At the r2SCAN+rVV10 level, InNbTe3 (Pc) shows a net magnetic moment of 0.0 μB per atom.
According to DFT-PBEsol, hexagonal Ni3In (P63/mmc, No. 194) has a formation energy of -0.1 eV per atom. As measured, Ni3In (P63/mmc) has a formation enthalpy of -47.1 kJ/mol (at 298 K).
According to r2SCAN+U, monoclinic NaMnMoO4F (C2/c, No. 15) has a volume of 15 Å³ per atom.
At the DFT-r2SCAN level, hexagonal Sc3MoN5 (P63/mmc, No. 194) shows a volume of 12 Å³ per atom.
According to DFT-r2SCAN, monoclinic Al3NbO6 (C2/m, No. 12) has a theoretical band gap of 1.3 eV.
According to DFT-PBEsol, cubic Sc4Ni2C (Fd-3m, No. 227) has a shear modulus of 23 GPa and a Young's modulus of 65 GPa.
At the DFT-HSE06 level, K6CaPbSc4S12 (P-1) shows a formation energy of -1.7 eV per atom.
According to DFT-r2SCAN, trigonal Sc7Si3 (P312, No. 149) has a formation energy of -0.6 eV per atom.
At the r2SCAN+rVV10 level, WMo2O7 (P-1) (remark: the magnetic order is undecided) shows a largest atomic moment of 0.16 μB, a magnetisation of 0.00 T, a size of the spin polarisation at Fermi level of 0.00 % and a lead of parallel spins over the best other order of -1 meV per magnetic atom.
At the DFT-r2SCAN level, cubic Fe5Al6Si2 (I-43m, No. 217) shows a formation energy of -0.2 eV per atom.
According to DFT-r2SCAN, orthorhombic AuTaO4 (Cmmm, No. 65) has a density of 8.73 g/cm³, an energy above competing phases of 129 meV/atom and a cohesive energy of 5.52 eV/atom.
According to r2SCAN+rVV10, Ca2Bi2(PO4)3Cl (P1) (remark: the crystal is unstable) has an energy to give off O2 of 4.08 eV per molecule.
At the DFT-r2SCAN level, monoclinic Ga3WN5 (P21, No. 4) shows a density of 6.54 g/cm³, an energy above competing phases of 114 meV/atom and a cohesive energy of 4.97 eV/atom.
According to spin-polarised G₀W₀@HSE06, monoclinic Cu2MnSnO4 (P2/m, No. 10) (start: HSE06) has a margin from the conduction edge up to the lowest empty d level by G0W0 from HSE06 of 3.87 eV.
According to DFT-r2SCAN, rhombohedral Fe2PdAg (R-3m, No. 166) has a theoretical band gap of 0.0 eV.
According to r2SCAN+DMFT at 600 K with a fixed double counting, hexagonal trimanganese carbide (P6322, No. 182) (double counting: fixed, bands: r2scan, kelvin: 600) has a magnetic ions' share of the states at the poorer edge of the gap by DMFT, taken as 0 if there is no gap or a wide band sets it of 0.00 %.